DFT results

Within r²SCAN+SOC, Y3Hf2ZrP6 [C2/m] is found to have a DOS near EF (about ±0.4 eV) of 0.343 states/eV per atom and a ΔH_mix relative to YHfP2 (R-3m) and YZrP2 (R-3m) of -0.369 meV per atom. CaPt3Al2 intermetallic [P6/mmm] was studied in r2SCAN, where its DOS near EF (about ±0.4 eV) equals 0.280 states/eV per atom and its Γ-point frequency of the computational cell's topmost phonon branch equals 397.0 cm-1. Hf2GeAs3 [P-4m2] was studied in PBEsol (remark: doubtful), where its DOS near EF (about ±0.4 eV) equals 0.344 states/eV per atom. Within r²SCAN+SOC, Al2Hf4Si3Ge [Cm] is found to have a DOS near EF (about ±0.4 eV) of 0.374 states/eV per atom and a ΔH_mix relative to Hf2AlSi2 (Immm) and Hf2AlGe2 (Immm) of 4.179 meV per atom. TaNbCo4Al6 [I4/mmm] (on the lattice of TaNbRh4Al6) was studied in optPBE-vdW, where its DOS near EF (about ±0.4 eV) equals 0.583 states/eV per atom, its DOS spin polarization near EF equals 8.76 % and its highest spin magnetic moment among all atomic sites equals 0.228 μB. Ti3RuZn2 [P4/mmm] was studied in r2SCAN, where its DOS near EF (about ±0.4 eV) equals 0.554 states/eV per atom. TaNiPtZn intermetallic [F222] was studied in HSE06, where its DOS near EF (about ±0.4 eV) equals 0.504 states/eV per atom. spinel MgV2O4 [Fd-3m] (+1% biaxial strain in the (001) plane) was studied in r²SCAN-L (remark: not the ground state), where its DOS near EF (about ±0.4 eV) equals 0.524 states/eV per atom, its DOS spin polarization near EF equals 97.10 % and its highest spin magnetic moment among all atomic sites equals 1.827 μB. When MgV2O4 (Fd-3m) is measured, the ordered moment is 0.47 μB (for V, the component along c, at a low temperature, by neutron diffraction, on a single crystal). Re2CoSn3 intermetallic [Cmmm] was studied in HSE06, where its DOS near EF (about ±0.4 eV) equals 0.406 states/eV per atom. Ag8SeF6 [R-3] was studied in MS1, where its DOS near EF (about ±0.4 eV) equals 0.220 states/eV per atom. Within PBEsol, Pt5Ni intermetallic [Amm2] is found to have a DOS near EF (about ±0.4 eV) of 1.669 states/eV per atom, a DOS spin polarization near EF of -19.40 % and a highest spin magnetic moment among all atomic sites of 0.760 μB. Within HSE06, the ruthenium copper platinum oxide Ru2CuPtO8 [Immm] (-1.5% biaxial strain in the (100) plane) is found to have a DOS near EF (about ±0.4 eV) of 0.230 states/eV per atom, a strain energy per atom of 5.988 meV per atom and a ⟨σ∥⟩ (tension positive) of -6.557 GPa. Within PBEsol, W3S8O [Cmmm] (at 8 GPa) is found to have a DOS near EF (about ±0.4 eV) of 0.525 states/eV per atom. Within AM05, Ni2MnCu intermetallic [C2/c] (remark: not the ground state) is found to have a DOS near EF (about ±0.4 eV) of 1.032 states/eV per atom, a DOS spin polarization near EF of -17.15 % and a highest spin magnetic moment among all atomic sites of 3.253 μB. Within r²SCAN+D4, Mg2ZnCdIn2 intermetallic [P-4m2] is found to have a DOS near EF (about ±0.4 eV) of 0.326 states/eV per atom. Fe2As2O7 [C2/m] was studied in PBEsol, where its DOS near EF (about ±0.4 eV) equals 0.489 states/eV per atom, its DOS spin polarization near EF equals -96.53 %, its GH equals 34.72 GPa, its E_Hill equals 95.85 GPa, its highest spin magnetic moment among all atomic sites equals 3.529 μB and its isotropic Poisson ratio (VRH) equals 0.380. Within LDA, Hf3Au6Zn2Ga intermetallic [Immm] (on the lattice of Hf3Rh6Zn2Ga) is found to have a DOS near EF (about ±0.4 eV) of 0.276 states/eV per atom. the niobium aluminum indium carbide Nb6AlIn2C3 [Cm] was studied in r²SCAN+SOC, where its DOS near EF (about ±0.4 eV) equals 0.368 states/eV per atom. Cu4SnPbTe6 [Cm] was studied in N12, where its DOS near EF (about ±0.4 eV) equals 0.365 states/eV per atom. NiAlIn [F-43m] was studied in MS2 (remark: doubtful), where its DOS near EF (about ±0.4 eV) equals 0.399 states/eV per atom. Within OFR2, Ti2Ni3Pd3 intermetallic [C222] is found to have a DOS near EF (about ±0.4 eV) of 0.899 states/eV per atom and a ΔH_mix relative to TiPd3 (I4/mmm) and TiNi3 (I4/mmm) of 43.27 meV per atom. the tungsten indium gallium oxide W2InGaO8 [Imm2] was studied in PBEsol (remark: doubtful: a missing or small moment may come from starting with too little spin, or none), where its DOS near EF (about ±0.4 eV) equals 0.444 states/eV per atom. GdOs2Si2 [I4/mmm] was studied in LDA, where its DOS near EF (about ±0.4 eV) equals 0.628 states/eV per atom and its highest spin magnetic moment among all atomic sites equals 6.906 μB. TaMo4 [I4/mmm] was studied in rVV10, where its DOS near EF (about ±0.4 eV) equals 0.507 states/eV per atom.